First-principles data

formula & space group & system & theory & result & measured \\
\hline
barium thallium tantalum oxide Ba2TlTaO6 & Fm-3m, cubic & +1.6% strain applied along the [001] axis & DFT-r2SCAN & calculated Eg^dir 3.023 eV & - \\
ZnCd2Al3Bi3Te3 & Cm, monoclinic & - & DFT-HSE06 & calculated Eg^dir 0.707 eV & - \\
barium calcium cadmium arsenide BaCaCdAs2 & Cmc21, orthorhombic & - & DFT-HSE06 & calculated Eg^dir 1.367 eV & - \\
ordered Mg0.5Zn0.5I & P63/mmc, hexagonal & - & DFT-HSE06 & calculated Eg^dir 2.868 eV & - \\
MgCd4O5 & I-4 & - & r2SCAN+D4 & calculated Eg^dir 0.687 eV & - \\
AlPbO3 & P-31m & - & DFT-HSE06 & calculated Eg^dir 1.211 eV & - \\
bismuth tungsten oxide & Aea2, orthorhombic & -1.5% strain applied along the [010] axis & evGW0@r2SCAN & calculated Eg^dir 3.690 eV & - \\
CaAgSeBr & R-3m, rhombohedral & keeping the CaAgSeI lattice & HSE06+D3 & calculated Eg^dir 2.640 eV & - \\
ScSb3Se3Te3 & Pm & - & PBE0 & calculated Eg^dir 1.558 eV & - \\
dialuminum tritelluride & Imm2, orthorhombic & - & SOGGA & calculated Eg^dir 0.719 eV & Al2Te3 (hexagonal, P63mc): band gap 2.3 eV \\
In4AlPAs4 & R3m & -3% uniaxial strain along [11-20], other dimensions held & PBEsol0 & calculated Eg^dir 1.590 eV; energy relative to the unstrained structure 9.173 meV atom⁻¹; tension-positive uniaxial stress -3.865 GPa & - \\
Mg2Hg4Se5S & Cm, monoclinic & biaxial ε∥ = -0.75%, (100) plane & ωB97X & calculated Eg^dir 5.384 eV & - \\
Ga2AlB3N2P4 & Cm, monoclinic & biaxial ε∥ = +1.5%, (001) plane & r2SCANh & calculated Eg^dir 1.046 eV & - \\
KLiGeF6 & P312 & - & r2SCAN+D3(BJ)-ATM & calculated Eg^dir 7.480 eV & - \\
BeZn4SeTe4 & Imm2 & +1.5% biaxial strain in the (100) plane & PBEsol+U & calculated Eg^dir 1.384 eV & - \\
silver scandium lead oxide AgScPbO4 & I-4, tetragonal & keeping the AgScGeO4 lattice & DFT-HSE06 & calculated Eg^dir 2.113 eV & - \\
gamma-tellurium(IV) oxide & P212121, orthorhombic & -1.2% strain applied along the [100] axis & r2SCAN+rVV10 & calculated Eg^dir 3.598 eV & unstrained TeO2 (alpha-TeO2 (paratellurite), P41212): smallest direct gap 3.79 eV (powder, diffuse reflectance spectroscopy) \\
lanthanum zirconium niobium oxide LaZr2NbO8 & I-4, tetragonal & - & DFT-HSE06 & calculated Eg^dir 5.299 eV & - \\
Rb2Ca2SbBi & P4mm, tetragonal & -1.5% strain applied along the [100] axis & DFT-PBEsol & calculated Eg^dir 1.281 eV & - \\
CsNa2RhCl6 & R-3 & at 8 GPa & DFT-r2SCAN & calculated Eg^dir 2.389 eV & - \\
Cs2SeI4 & I4/mmm, tetragonal & keeping the Cs2TeI4 lattice & DFT-HSE06 & calculated Eg^dir 2.643 eV & - \\
Cu2HgBr2I2 & P1, triclinic & - & DFT-r2SCAN & calculated Eg^dir 0.685 eV & - \\
ordered Mg0.75Zn0.25Te & P-43m, cubic & - & PBEsol+D3(BJ) & calculated Eg^dir 1.780 eV & - \\
Ba4N2HI & R-3m, rhombohedral & - & DFT-HSE06 & calculated Eg^dir 2.065 eV & - \\
stannite Cu2HgGeS4 & I-42m & - & PBE0 & calculated Eg^dir 1.861 eV & Cu2HgGeS4 (high-temperature orthorhombic, Pmn21): band gap 1.6 eV \\
α-perfluoromethane & C2/c, monoclinic & - & r2SCAN+D3(BJ) & calculated Eg^dir 10.53 eV & - \\
thortveitite-type scandium digermanate & C2/m, monoclinic & - & evGW0@PBEsol & calculated Eg^dir 6.882 eV & - \\
ordered Mg0.25Zn0.75S0.5Se0.5 & R3m, rhombohedral & - & HSEsol & calculated Eg^dir 0.910 eV & - \\
Ba3HfSnPbO9 & P3m1, trigonal & keeping the Ba3HfTiSnO9 lattice & PBE0+SOC & calculated Eg^dir 4.536 eV & - \\
ordered Sr0.5Ca0.5Sc2O4 & F-43m, cubic & - & r2SCAN0 & calculated Eg^dir 6.900 eV & - \\
Ag2HgSiS2Se2 & Fmm2, orthorhombic & - & DFT-r2SCAN & calculated Eg^dir 0.674 eV & - \\
stannite copper cadmium germanium selenide & I-42m, tetragonal & (001) plane strained biaxially by -3.6%, remaining dimensions unchanged & DFT-HSE06 & calculated Eg^dir 1.187 eV; energy relative to the unstrained structure 28.92 meV atom⁻¹; half-trace of the in-plane stress tensor (compression negative) -5.791 GPa & unstrained Cu2CdGeSe4 (tetragonal stannite, I-42m): band gap 1.2 eV (single crystal, 300 K, optical absorption) \\